Computed values

- C3H6PN (P1): r2SCAN+D4 mean atomic volume 11.2 A^3/atom
- antiperovskite Mn4N (Pm-3m): DFT-r2SCAN density 6.19 g/cm^3, E_hull (compound itself excluded from the hull) -17 meV/atom, cohesion energy 3.85 eV atom⁻¹, D(EF) 0.44 per eV per atom [observed: density 6.76 g/cm³ (X-ray)]
- TlGd2CaN (P4/mmm): DFT-r2SCAN mean atomic volume 23.2 A^3/atom
- GeSbI2 (P3m1): r2SCAN+rVV10 mean atomic volume 35.2 A^3/atom
- InIr3NpY (P-3m1): DFT-r2SCAN magnetic moment per atom 0.00 μB per atom
- Mn2SbO6 (P42/mnm): r2SCAN+rVV10 density 5.86 g/cm^3, E_hull (compound itself excluded from the hull) 0 meV/atom, cohesion energy 4.91 eV atom⁻¹, D(EF) 0.12 per eV per atom
- C4N2Cl6 (P-1): r2SCAN+rVV10 magnetic moment per atom 0.00 μB per atom
- VPbCsS4 (I222): DFT-PBE heat of formation -0.88 eV atom⁻¹
- Ag3KTe2 (C2/m): HSEsol calculated minimum direct energy gap 0.94 eV, density 6.29 g/cm^3, E_hull (compound itself excluded from the hull) -21 meV/atom
- Hf2Ba3GeO9 (P-3m1): r2SCANh mean atomic volume 13.5 A^3/atom
- Li2MnO6H6 (P31c): r2SCAN+rVV10 (remark: the magnetic order is undecided) magnetic moment per atom 0.00 μB per atom
- bismuth selenobromide (Pnma): DFT-r2SCAN density 6.35 g/cm^3, E_hull (compound itself excluded from the hull) -19 meV/atom, cohesion energy 2.68 eV atom⁻¹ [observed: density 6.94 g/cm³ (298 K, X-ray)]
- SrCaPb (P-62m): DFT-HSE06 calculated minimum direct energy gap 0.13 eV
- boron oxide (C2): DD-r2SCANH calculated energy band gap 12.83 eV [observed: B2O3 (amorphous): optical gap 7.2 eV (UV absorption edge)]
- zinc tantalate (P312): G0W0@r2SCAN (with r2SCAN's spin-orbit coupling added) calculated lowest direct energy gap at the G0W0 level including spin–orbit interaction 4.74 eV, calculated G0W0+SOC direct–fundamental gap difference 0.01 eV
- Mo2CeSi2C (P4/mmm): DFT-r2SCAN maximum local magnetic moment 0.70 μB, saturation magnetization 0.00 T, absolute value of the spin polarization at EF 0.0 %, energy of the lowest non-ferromagnetic order relative to the ferromagnetic state -29 meV per magnetic atom
- Cd3AsI3 (Amm2): DFT-r2SCAN mean atomic volume 38.1 A^3/atom
- Sm3CaC (Pm-3m): the Hubbard-I limit (on PBEsol, with multiplets scaled to measurement) unoccupied 4f level position (EF = 0) 1.02 eV, Ln valence from DFT+Hubbard-I 3
- Th2KSe6 (Immm): DFT-r2SCAN heat of formation -1.70 eV atom⁻¹
- Fe2CuKO4 (P-3m1): r2SCAN+U density 4.82 g/cm^3, E_hull (compound itself excluded from the hull) 70 meV/atom
- RbFeTi2O6 (Cmcm): DFT-r2SCAN heat of formation -2.74 eV atom⁻¹
- SnAuLa (F-43m): DFT-r2SCAN calculated energy band gap 0.26 eV
- BeB2O4 (Cc), no spin: DFT-r2SCAN modulus of rigidity 175 GPa, Young's modulus of elasticity 424 GPa
- BiTeI (P63mc): DFT-HSE06 calculated energy band gap 1.72 eV [observed: BiTeI (trigonal polar layered, P3m1): band gap 0.36 eV (optical spectroscopy)]
- PbGeTe3 (P-31m): r2SCAN+rVV10 heat of formation -0.17 eV atom⁻¹
- CrV4O6 (P1): r2SCAN+U mean atomic volume 10.2 A^3/atom
- Sr2KNCl2 (P-3m1): DFT-r2SCAN density 3.32 g/cm^3, cohesion energy 3.81 eV atom⁻¹
- leonardsenite (MgAlF5·2H2O): r2SCAN+rVV10 density 2.58 g/cm^3, E_hull (compound itself excluded from the hull) -5 meV/atom, cohesion energy 4.53 eV atom⁻¹
- CsIO4 (I41/a): G0W0@r2SCAN, before the exciton calculated fundamental gap from G0W0 without electron–hole interaction 6.27 eV
- Be3CsSeI5 (C2): r2SCAN+rVV10 heat of formation -0.92 eV atom⁻¹
- La2AgKSe4 (R-3m): DFT-r2SCAN magnetic moment per atom 0.00 μB per atom
- trigonal magnesium bismuthide: DFT-r2SCAN mean atomic volume 27.8 A^3/atom